Crystal & Symmetry & Functional & Remark & Calculated band-gap energy [eV] & experiment \\
\hline
Ag2SiSe3 & Cc & r2SCAN meta-GGA & - & 1.5 & - \\
orthorhombic strontium magnesium tetrafluoride (SrMgF$_4$) & Cmc2$_1$ & DD-r2SCANH with spin-orbit coupling & - & 12.8 & - \\
cubic Zr$_6$Rh$_7$Al$_{16}$ & Fm$\bar{3}$m & r2SCAN meta-GGA & - & 0.0 & - \\
Cu2Ga2Se3S & C2 & DD-RSH-CAM with spin-orbit coupling & - & 2.0 & CuGaS0.5Se1.5 (alloy, I-42d): optical gap 1.67 eV (absorption) \\
In4SbTe3 & I4/mmm & r2SCAN+rVV10 & - & 0.0 & - \\
RhGa5 & I4/mcm & r2SCAN meta-GGA & - & 0.0 & - \\
rhombohedral Na$_2$HfWO$_6$ & R$\bar{3}$ & r2SCAN meta-GGA & - & 2.9 & - \\
orthorhombic calcium difluoride (CaF$_2$) & Pnma & DD-r2SCANH & - & 13.3 & CaF2 (Fm-3m): band gap 12.0 eV (approximate value) \\
cubic HoPtSb & F$\bar{4}$3m & r2SCAN meta-GGA & 4f levels left out & 0.4 & - \\
Ag6HgBr8 & Fm-3m & HSE06 hybrid DFT & - & 2.0 & - \\
orthorhombic SmInS$_3$ & Pmc2$_1$ & HSE06 hybrid DFT & 4f levels left out & 2.2 & - \\
trigonal MgZn$_4$Te$_5$ & P3m1 & DD-r2SCANH with spin-orbit coupling & - & 2.3 & - \\
orthorhombic CdAlSbTe & Pmn2$_1$ & DD-RSH-CAM with spin-orbit coupling & - & 1.8 & - \\
ZnMnAl4Se8 & P-4 & HSE06 hybrid DFT & - & 3.3 & - \\
Rb3NaRu2O8 & P-3m1 & r2SCAN meta-GGA & - & 1.3 & - \\
cristobalite-type boron orthophosphate & I$\bar{4}$ & r2SCAN+rVV10 & - & 8.2 & - \\
orthorhombic barium metaniobate (BaNb$_2$O$_6$) & Pbam & HSE06 hybrid DFT & - & 4.1 & BaNb2O6 (C2221): band gap 3.77 eV (powder, diffuse reflectance) \\
monoclinic Ag$_2$SiS$_3$ & P2$_1$/c & HSE06 hybrid DFT & - & 2.5 & - \\
orthorhombic K$_3$LiP$_2$O$_7$ & C222$_1$ & HSE06 hybrid DFT & - & 7.0 & - \\
tetragonal strontium molybdate(VI) & - & HSE06 hybrid DFT & - & 5.2 & - \\
AgCuSnTe3 & Cc & HSE06 hybrid DFT & - & 0.2 & - \\
Sc3AlO6 & R-3 & an optimally tuned hybrid & - & 7.3 & - \\
Pb2O(SeO4) & C2/m & HSE06 hybrid DFT & - & 3.7 & - \\
monoclinic Cu$_2$SiS$_3$ & Cc & r2SCANh & - & 2.4 & band gap 2.56 eV (powder) \\
monoclinic Ca$_4$MnO$_5$ & C2/m & HSE06 hybrid DFT & - & 4.4 & - \\
orthorhombic Ba$_2$La$_2$Se$_5$ & Cmce & DD-RSH-CAM with spin-orbit coupling & - & 2.3 & - \\
tetragonal AgAl$_3$As$_2$Te$_2$ & P$\bar{4}$m2 & HSE06 hybrid DFT & - & 1.5 & - \\
trigonal CsSc(SO$_4$)$_2$ & P$\bar{3}$m1 & r2SCAN+rVV10 & - & 4.8 & - \\
tetragonal calcium bismuth tantalate (CaBi$_2$Ta$_2$O$_9$) & I4/mmm & r2SCAN+rVV10 & - & 2.7 & - \\
monoclinic Rb$_2$NdP$_5$O$_{15}$ & Cc & DD-r2SCANH & 4f levels left out & 9.7 & - \\
tetragonal Ag$_2$HgSiSe$_4$ & I$\bar{4}$2m & an optimally tuned hybrid with spin-orbit coupling & - & 1.2 & - \\
Cu2InBSe4 & I-4 & DD-r2SCANH with spin-orbit coupling & - & 1.6 & - \\